Formula & Symmetry & System & Functional & Theoretical minimum direct energy gap [eV] & expt. \\
\hline
trigonal ZnSiN$_2$ & P3m1, trigonal & - & HSE06@PBE & 2.251 & - \\
orthorhombic Sc$_2$InAlN$_4$ & Cmmm, orthorhombic & - & HSE06 & 2.073 & - \\
CaAl2Si2-type BaCd$_2$As$_2$ & - & - & HSE06@PBE & 0.932 & band gap = 0.73 eV (powder, photoluminescence) \\
trigonal GaBP$_2$ & P3m1, trigonal & +1.2% (0001) biaxial strain & LDA & 0.871 & - \\
CsCl-type RbCl & - & - & LDA (VWN) & 4.790 & RbCl (NaCl type, Fm-3m): band gap = 8.2 eV \\
tetragonal K$_2$PdBr$_4$ & P4/mmm, tetragonal & +3% uniaxial deformation along [001], cell otherwise fixed & WC & 1.250 & unstrained K2PdBr4 (P4/mmm): optical gap = 1.82 eV (single crystal, 8 K, optical absorption) \\
rutile SnO2 & P42/mnm & at 6 GPa & GW (G₀W₀@PBE) & 2.808 & SnO2 (P42/mnm): band gap = 3.7 eV (n-type) \\
zinc blende BeS & F$\bar{4}$3m, cubic & - & GW (G₀W₀@LDA) & 7.342 & - \\
trigonal InAlN$_2$ & P3m1, trigonal & - & PBE0 & 2.784 & Al0.5In0.5N (alloy, wurtzite, P63mc): optical gap = 2.56 eV (film, sputtered on sapphire, degenerate n-type 10^20-10^21 cm-3, Burstein-Moss shifted) \\
antifluorite K$_2$Se & Fm$\bar{3}$m, cubic & - & HSE06@PBE & 3.197 & - \\
rock salt BaTe & - & - & r2SCAN & 2.359 & - \\
Al2PSb & P-4m2 & - & HSE06 & 1.224 & - \\
tetragonal KLiSe & P4/nmm, tetragonal & at the lattice parameters of KLiTe & PBEsol & 1.928 & - \\
diamond (C) & - & - & GW (G₀W₀@PBE) & 7.378 & smallest direct gap = 7.3 eV (diamond, Γ25'v to Γ15c) \\
cubic InAl$_3$As$_4$ & P$\bar{4}$3m, cubic & - & LDA & 1.368 & - \\
zinc blende BN & - & - & PBE0 & 11.32 & BN (hexagonal (h-BN), P63/mmc): smallest direct gap = 6.45 eV (film, doped, 300 K, photocurrent excitation spectroscopy) \\
rhombohedral NaYSe$_2$ & R$\bar{3}$m, rhombohedral & - & GW (G₀W₀@PBE) & 4.065 & - \\
AgI & F-43m & - & GW (G₀W₀@PBE) & 2.405 & band gap = 2.8 eV (zincblende) \\
ZnGeN2 & R-3m & -1% biaxial strain in the (0001) plane & PBEsol & 1.093 & unstrained ZnGeN2 (Pna21): band gap = 3.4 eV (direct) \\
beta-Li$_3$N & - & under uniaxial strain of -1.5% in the [1$\bar{1}$00] direction & PBEsol & 2.150 & - \\
α-CaF$_2$ & - & -1.5% (001) biaxial strain & PBEsol & 7.521 & unstrained CaF2 (Fm-3m): smallest direct gap = 12.1 eV (far-UV reflectance) \\
rock salt SrTe & - & - & GW (G₀W₀@PBE) & 3.670 & smallest direct gap = 3.6 eV (optical spectroscopy) \\
trigonal CdMg$_2$N$_2$ & P$\bar{3}$m1, trigonal & - & GW (G₀W₀@PBE) & 1.341 & - \\
CdMgSe2 & P3m1 & - & HSE06@PBE & 2.251 & - \\
MgO & - & -1.2% (001) biaxial strain & HSE06@PBE & 6.603 & unstrained MgO (cubic, Fm-3m): band gap = 7.5 eV \\
beta-cristobalite SiO$_2$ & I$\bar{4}$2d, tetragonal & - & r2SCAN & 6.427 & SiO2 (P42/mnm): optical gap = 8.75 eV (single crystal, 290 K, optical absorption threshold) \\
chalcopyrite LiGaTe2 & I-42d & - & r2SCAN & 2.262 & band gap = 2.31 eV (chalcopyrite) \\
calcite-type CdCO$_3$ & - & - & HSE06@PBE & 5.493 & - \\
trigonal Cd$_2$ZnS$_3$ & P3m1, trigonal & - & PBE & 1.161 & - \\
tetragonal KNa$_2$CuO$_2$ & I4mm, tetragonal & at 4 gigapascals & LDA & 2.302 & - \\
antifluorite Li2S & Fm-3m & at 3 GPa & GW (G₀W₀@PBE) & 6.414 & - \\
AlSb & F-43m & - & PBE+D3 & 1.444 & smallest direct gap = 2.3 eV (zincblende, 0 K, at zone centre) \\